Calculated properties

According to PBEsol, TaAs [I41md] (strained +4.5% in shear between [001] and [110]) (remark: without LO-TO splitting) has a highest phonon wavenumber at q = 0 (without LO–TO splitting) of 266 cm⁻¹. Experimentally, TaAs (I41md) has a highest zone-centre phonon of 261 cm⁻¹ (at room temperature, by polarised Raman scattering, on a single crystal).